{"formula": "NbWO5", "sg": "I4mm", "case": "on the lattice of TiWO5", "xc": "rSCAN", "density of states within about 0.2 eV of the Fermi energy [states/eV per atom]": 0.251}
{"formula": "Pb3SnRu2O9", "sg": "No. 123", "xc": "DFT-PBEsol", "mass density [g cm⁻³]": 9.506, "average nearest-neighbour interatomic distance [Å]": 2.132, "cell length a [Å]": 3.987, "lattice constant c [Å]": 11.94, "⟨d_NN⟩ (Ru site, 6-fold coordination) [Å]": 1.977}
{"formula": "wurtzite GaN", "sg": "No. 186", "case": "(0001)-plane biaxial strain: +1%", "measured": "unstrained GaN (P63mc): highest zone-centre phonon = 692 cm⁻¹ (300 K, inelastic x-ray scattering)", "xc": "DFT-PBEsol", "remark": "without LO-TO splitting", "ω_max(Γ) [1/cm]": 669}
{"formula": "Sb2CoFeO6", "sg": "No. 146", "xc": "DFT-PBEsol", "remark": "doubtful", "magnetic moment [μ_B/atom]": 0.50}
{"formula": "Sn2S3Te", "sg": "No. 156", "case": "(0001)-plane biaxial strain: -1.2%", "xc": "PBE+D3(BJ)", "volume [Å^3/atom]": 24.2}
{"formula": "CdBi2", "sg": "No. 98", "xc": "PBE+D3(BJ)", "remark": "doubtful", "density of states within about 0.2 eV of the Fermi energy [states/eV per atom]": 0.130}
{"formula": "Hg4Te3Se", "sg": "No. 215", "xc": "DFT-PBEsol", "cell length a [Å]": 6.426, "mass density [g cm⁻³]": 7.910, "average nearest-neighbour interatomic distance [Å]": 2.741}
{"formula": "Sr2SnS4", "sg": "No. 40", "case": "uniaxially strained by +2% along [100]", "xc": "GLLB-SC", "calculated smallest direct gap [eV]": 4.569}
{"formula": "AlGa", "sg": "No. 123", "case": "4 GPa", "xc": "DFT (LDA)", "wavenumber of the lowest-lying optical phonon at the Brillouin zone centre (negative if imaginary) [1/cm]": 129.5}
{"formula": "SiSn", "sg": "No. 186", "case": "(0001)-plane biaxial strain: +1%", "xc": "DFT (LDA)", "volume [Å^3/atom]": 26.6}
{"formula": "Hf3Zr2Si4N", "sg": "R3m", "xc": "SevenNet-l3i5 (machine-learned potential)", "remark": "doubtful: it relaxed to a cell whose proportions differ from the given one's by over 8%", "elastic tensor component C44 [GPa]": 94.57, "Poisson's ratio (Voigt–Reuss–Hill average)": 0.354, "longitudinal sound velocity v_l (polycrystalline) [km s⁻¹]": 5.259, "polycrystalline transverse sound velocity [km s⁻¹]": 2.501, "θ_D from the mean sound velocity [K]": 322.5}
{"formula": "SrSc2TiO6", "sg": "No. 146", "xc": "MACE-MPA-0 (machine-learned potential)", "elastic tensor component C44 [GPa]": 51.09, "Poisson's ratio (Voigt–Reuss–Hill average)": 0.306, "longitudinal sound velocity v_l (polycrystalline) [km s⁻¹]": 7.187, "polycrystalline transverse sound velocity [km s⁻¹]": 3.798, "θ_D from the mean sound velocity [K]": 542.6}
{"formula": "VWN", "sg": "No. 129", "xc": "DFT-PBEsol", "mass density [g cm⁻³]": 12.62, "average nearest-neighbour interatomic distance [Å]": 2.093, "cell length a [Å]": 2.973, "lattice constant c [Å]": 7.406, "mean distance between the V site and its first-shell neighbors [Å]": 2.071}
{"formula": "In6Se5S", "sg": "No. 8", "xc": "PBE+D3", "hole effective mass m_h* harmonically averaged over directions [m_0]": 0.127}
{"formula": "GeTiO3", "sg": "No. 221", "xc": "SCAN", "E_form [eV per atom]": -2.19}
{"formula": "Ga2NP", "sg": "R3m", "case": "at 9 GPa", "xc": "BLYP", "calculated bandgap energy [eV]": 0.00}
{"formula": "AgAlO2", "sg": "P63/mmc", "xc": "SevenNet-l3i5 (machine-learned potential)", "wavenumber of the lowest-lying optical phonon at the Brillouin zone centre (negative if imaginary) [1/cm]": 46.71}
{"formula": "CoF2", "sg": "No. 136", "measured": "bulk modulus = 102 GPa", "xc": "DFT-PBE", "compression modulus [GPa]": 104}
{"formula": "WMoS4", "sg": "P-6m2", "case": "+2.4% biaxial strain in the (0001) plane, other dimensions held", "xc": "PBE+D3(BJ)", "remark": "without LO-TO splitting", "ω_max(Γ) [1/cm]": 455}
{"formula": "PbRu2NbO6", "sg": "P4/mmm", "xc": "DFT-HSE06", "largest local magnetic moment (spin contribution) [μ_B]": 0.764}
{"formula": "AgB3P3", "sg": "No. 6", "xc": "PET-OMAD-S (machine-learned potential)", "wavenumber of the lowest-lying optical phonon at the Brillouin zone centre (negative if imaginary) [1/cm]": -131.8}
{"formula": "InBNP", "sg": "P-6m2", "xc": "DFT (LDA)", "volume [Å^3/atom]": 16.4}
{"formula": "NiCuAl2", "sg": "P2/m", "case": "-0.5% biaxial strain in the (001) plane", "xc": "EAM (force field)", "remark": "doubtful: it relaxed to a cell whose proportions differ from the given one's by over 8%", "E_strained − E_unstrained [meV atom⁻¹]": 0.359, "half-trace of the in-plane stress tensor (compression negative) [GPa]": -0.815}
{"formula": "CoFe", "sg": "No. 12", "measured": "CoFe (CsCl type (B2), Pm-3m): saturation moment per atom = 2.35 μB (atomically ordered)", "xc": "WC", "magnetic moment [μ_B/atom]": 2.16}
{"formula": "Cu2InGaO4", "sg": "No. 12", "case": "uniaxially strained by -2% along [001]", "xc": "DFT-PBEsol", "remark": "doubtful", "hole effective mass m_h* harmonically averaged over directions [m_0]": 1.969}
{"formula": "Zr3Fe4Sb2", "sg": "No. 189", "case": "1.5 GPa", "xc": "DFT-PBE", "density of states within about 0.2 eV of the Fermi energy [states/eV per atom]": 0.793}
{"formula": "B2 CsBr", "measured": "band gap = 7.3 eV (CsCl type, mostly low-temperature values)", "xc": "GW (G₀W₀@LDA)", "calculated bandgap energy [eV]": 6.35}
{"formula": "Nb3Si3C5", "sg": "No. 8", "xc": "DFT-PBEsol", "cell length a [Å]": 4.509, "lattice parameter b [Å]": 10.06, "lattice constant c [Å]": 5.526, "mass density [g cm⁻³]": 6.072, "average nearest-neighbour interatomic distance [Å]": 1.932, "β (conventional cell) [degrees]": 112.7}
{"formula": "LaLuGa2O6", "sg": "No. 123", "xc": "DFT-PBEsol", "remark": "doubtful", "hole effective mass m_h* harmonically averaged over directions [m_0]": 1.465}
{"formula": "Ta2NbVC3", "sg": "No. 160", "case": "10 GPa", "xc": "DFT-PBE", "density of states within about 0.2 eV of the Fermi energy [states/eV per atom]": 0.424}
{"formula": "BC8 Sn", "case": "uniaxially strained by +2% along [001]", "xc": "DFT-PBE", "density of states within about 0.2 eV of the Fermi energy [states/eV per atom]": 0.291}
{"formula": "cubic perovskite SnTiO3", "case": "cell parameters taken from PbTiO3", "xc": "DFT-r2SCAN", "average nearest-neighbour interatomic distance [Å]": 2.131, "⟨d_NN⟩ (Sn site, 12-fold coordination) [Å]": 2.783}